## W (Im-3m)
PBE results
elastic constant C44: 143.4 GPa
Poisson's ratio (Hill average): 0.289
longitudinal speed of sound in a polycrystal: 5.157 km/s
transverse speed of sound in a polycrystal: 2.809 km/s
elastic Debye temperature: 368.9 K
lab value: C44 151.4 GPa (single crystal), Poisson's ratio 0.27 (polycrystal, 298 K), longitudinal speed of sound 5.41 km/s (bulk (plate) velocity, drawn), transverse speed of sound 2.9 km/s, Debye temperature 383 K (calorimetric, limit T to 0 K)

## Mo (molybdenum)
PBE results
elastic constant C44: 104.1 GPa
Poisson's ratio (Hill average): 0.302
longitudinal speed of sound in a polycrystal: 6.525 km/s
transverse speed of sound in a polycrystal: 3.478 km/s
elastic Debye temperature: 460.3 K
lab value: C44 110 GPa (single crystal, 293 K, ultrasonic), Poisson's ratio 0.293 (fiber), longitudinal speed of sound 6190 m/s (bcc, 293.15 K), transverse speed of sound 3350 m/s, or 3.35 km/s (298 K), Debye temperature 380 K (approximate value)

## B2 nickel monoaluminide (Pm-3m, #221)
PBE results
elastic constant C44: 117.7 GPa
Poisson's ratio (Hill average): 0.307
longitudinal speed of sound in a polycrystal: 6.601 km/s
transverse speed of sound in a polycrystal: 3.482 km/s
elastic Debye temperature: 504.3 K
lab value: C44 112 GPa (B2, single crystal, 298 K), Poisson's ratio 0.313 (polycrystal, 295 K)

## C2Cr2NbTi (P4mm, #99)
SevenNet-0 (machine-learned potential) results
elastic constant C44: 64.78 GPa

## AsBiIn4P2 (R3m, #160)
SevenNet-l3i5 (machine-learned potential) results
elastic constant C44: 17.27 GPa
Poisson's ratio (Hill average): 0.303
longitudinal speed of sound in a polycrystal: 3.540 km/s
transverse speed of sound in a polycrystal: 1.882 km/s
elastic Debye temperature: 200.5 K

## TiSi2C3 (P3m1)
PET-MAD-S 1.6 (machine-learned potential) results
elastic constant C44: 79.72 GPa
Poisson's ratio (Hill average): 0.246
longitudinal speed of sound in a polycrystal: 10.01 km/s
transverse speed of sound in a polycrystal: 5.809 km/s
elastic Debye temperature: 856.6 K

## Ta (tantalum metal) (Im-3m, #229)
PBE results
elastic constant C44: 79.11 GPa
Poisson's ratio (Hill average): 0.347
longitudinal speed of sound in a polycrystal: 4.160 km/s
transverse speed of sound in a polycrystal: 2.015 km/s
elastic Debye temperature: 255.9 K
lab value: C44 82.49 GPa (bcc, single crystal, 300 K, adiabatic), Poisson's ratio 0.34 (bcc, 298 K), longitudinal speed of sound 4240 m/s, or 4.24 km/s (bcc (A2)), transverse speed of sound 2036 m/s (293 K), Debye temperature 240 K (bcc)

## trigonal tellurium (P3121, #152)
PBE+D3 results
elastic constant C44: 38.79 GPa
Poisson's ratio (Hill average): 0.226
lab value: C44 32.7 GPa (single crystal), Poisson's ratio 0.33 (hexagonal)

## Ba2NbO6Sn (P4/mmm, #123)
SevenNet-l3i5 (machine-learned potential) results
elastic constant C44: 71.03 GPa
Poisson's ratio (Hill average): 0.254
longitudinal speed of sound in a polycrystal: 6.016 km/s
transverse speed of sound in a polycrystal: 3.457 km/s
elastic Debye temperature: 466.7 K

## N2NbTi (P321, #150)
MACE-MPA-0 (machine-learned potential) results
elastic constant C44: 94.17 GPa

## YSc2N3 (P-3m1)
PET-OMat-S+D3(BJ) (machine-learned potential) results
elastic constant C44: 145.5 GPa
Poisson's ratio (Hill average): 0.194
longitudinal speed of sound in a polycrystal: 8.692 km/s
transverse speed of sound in a polycrystal: 5.358 km/s
elastic Debye temperature: 763.4 K

## N6Nb2Ti3Zr (P3m1, #156)
PET-OMat-S (machine-learned potential) results
elastic constant C44: 167.8 GPa
Poisson's ratio (Hill average): 0.290
longitudinal speed of sound in a polycrystal: 8.099 km/s
transverse speed of sound in a polycrystal: 4.405 km/s
elastic Debye temperature: 668.0 K

## C3NbSi2 (P3m1, #156)
MACE-MPA-0 (machine-learned potential) results
elastic constant C44: 60.68 GPa
Poisson's ratio (Hill average): 0.298
longitudinal speed of sound in a polycrystal: 7.887 km/s
transverse speed of sound in a polycrystal: 4.228 km/s
elastic Debye temperature: 615.3 K

## Li2MgPb (P63/mmc)
MACE-MPA-0 (machine-learned potential) results
elastic constant C44: 13.26 GPa
Poisson's ratio (Hill average): 0.238
longitudinal speed of sound in a polycrystal: 3.444 km/s
transverse speed of sound in a polycrystal: 2.019 km/s
elastic Debye temperature: 235.3 K

## Pb6Se5Te (P3m1, #156)
r2SCAN results
elastic constant C44: 10.86 GPa

## AlBe2Hf2Sb (P-6m2, #187)
PET-OMAD-S (machine-learned potential) results
elastic constant C44: 95.48 GPa
Poisson's ratio (Hill average): 0.264
longitudinal speed of sound in a polycrystal: 4.660 km/s
transverse speed of sound in a polycrystal: 2.638 km/s
elastic Debye temperature: 345.8 K